crystal, space group, system, method, remark, volume [Å³/atom], experiment
AuSbSe, C2/m, at 2 GPa, BEEF-vdW, -, 26, -
Bi2 Ga1 Hf3 Zr3, P-62m, -, MACE-MPA-0 (machine-learned potential), -, 22, -
Ag1 Ba1 Cu1 Pb2, P4/nmm, -, HSE, -, 27, -
Dy2O3, P-3m1, -, r²SCAN, -, 14, Dy2O3 (Ia-3): volume = 15.01 Å³/atom (diffraction)
Hg4Mg2SeTe5, Cm, -, PET-OMAD-S (machine-learned potential), -, 33, -
Co3 Ni2 Pt1, P2/m, -, PET-OMat-S (machine-learned potential), -, 12, -
Pt3 Sc4 Zn1, P4/mmm, under biaxial strain of -1.6% in the (001) plane, r²SCAN, -, 18, -
Al7 As3 Bi2 P2, R3m, under biaxial strain of -0.8% in the (0001) plane, GGA-PBEsol, -, 24, -
Rb2SnCl4, C2/m, -, PET-OMat-S (machine-learned potential), doubtful: it relaxed to a cell whose proportions differ from the given one's by over 8%, 34, -
MnRu4Ge3, I4/mmm, -, HSE, -, 13, -
Mg2Hg4SSe5, P3m1, -1% biaxial strain in the (0001) plane, SevenNet-l3i5 (machine-learned potential), -, 29, -
Bi1 I6 In1 Na2, R3, under biaxial strain of -0.5% in the (0001) plane, CHGNet 0.3.0 (machine-learned potential), -, 44, -
C2H7N3S2, P-1, under 1 GPa, PET-OMAD-S+D3(BJ) (machine-learned potential), -, 9, -
Pd1 Pt7, Fm-3m, under biaxial strain of +1.5% in the (001) plane, r²SCAN, -, 15, -
As2 Cu3 K2 Rb1, R-3m, -, PET-MAD-S 1.6 (machine-learned potential), -, 25, -
Ni2Pd4Cu3In3, P3m1, at 9 GPa, GGA-PBEsol, -, 14, -
Pd1 Si1 Zr1, P6_3mc, -, GGA-PBEsol, -, 17, -
Al5 Ni3, C2/m, -, EAM (force field), -, 13, -
Bi1 La1 O6 Ti2, I4mm, -, r²SCAN, -, 16, -
Pd1 Pt3 Si4, P-1, uniaxial [100] strain of -3%, SevenNet-0 (machine-learned potential), -, 15, -
Ag7 Ga1, Fmmm, -, GGA-PBEsol, -, 17, -
antimony sesquioxide (Sb2O3), P6_3mc, -, GGA-PBEsol, -, 14, Sb2O3 (Fd-3m): volume = 17.10 Å³/atom (diffraction)
In1 Pt1 Sr1, Pnma, -, GGA-PBEsol, -, 24, -
Pb7Se3Te4, R-3m, -0.8% uniaxial strain along [0001], GFN1-xTB (tight binding), -, 28, -
Al1 Bi2 Mn1 O6, R3, -, BEEF-vdW, -, 12, -
Al6 Cu3 Pt1, P3m1, -, r²SCAN, -, 15, -
C2 N5 Nb7, Immm, under biaxial strain of +1% in the (010) plane, r²SCAN, -, 11, -
Br6 Ni1 Sr1, R-3, -, GGA-PBEsol, -, 28, -
NaLi2AgI4, I-4, -, r²SCAN, -, 36, -
Ba1 Pb1 Y1, I4/mmm, -, PET-MAD-S 1.6 (machine-learned potential), -, 38, -
Ge1 O3 Si1, P2/c, -, SCAN+rVV10, doubtful: the cell isn't fully relaxed, 14, -
Ga1 Ge1 In2 La6, F222, -, r²SCAN, -, 30, -